Compound & Symmetry & Case & Method & Work function [eV] & expt. \\
\hline
rock-salt TaC & Fm-3m & (110) surface, 9.4 Å film & LDA & 4.07 & TaC (Fm-3m): work function 3.93 eV (298 K) \\
InSb & Imm2 & (100) facet, film thickness 16.8 Å & PBE & 4.18 & InSb (zinc blende, F-43m): work function 4.77 eV \\
Pb$_{3}$Sr$_{2}$ & P4/mbm & (100) facet, film thickness 8.4 Å & optB88-vdW & 3.42 & - \\
C54-TiSi$_{2}$ & - & (100) facet, film thickness 4.8 Å & PBEsol & 3.95 & TiSi2 (Fddd): work function 4.53 eV (photoemission in ultrahigh vacuum) \\